Benchmark for NpOs2 (Fd-3m)

### Volume
| source | value | notes |
|---|---|---|
| lab | 17.78 Å³/atom | diffraction |
| PBE | 17.83 Å³/atom | calculated |
| PBEsol | 17.17 Å³/atom | calculated |
| r2SCAN | 17.96 Å³/atom | calculated |
| MACE-MPA-0 (machine-learned potential) | 17.74 Å³/atom | calculated |
| LDA | 16.83 Å³/atom | calculated |
| HSE06 | 17.92 Å³/atom | calculated |

### Band gap
| source | value | notes |
|---|---|---|
| lab | 0 eV | a metal, no gap |
| PBEsol+SOC | 0.00 eV | calculated |
| LDA | 0.00 eV | calculated |
| r2SCAN | 0.00 eV | calculated |
| PBEsol | 0.00 eV | calculated |
| PBE | 0.00 eV | calculated |
| WC | 0.00 eV | calculated |
| HSE06 | 0.00 eV | calculated |

### Lattice constant a
| source | value | notes |
|---|---|---|
| lab | 7.528 Å | polycrystal |
| PBEsol | 7.441 Å | calculated |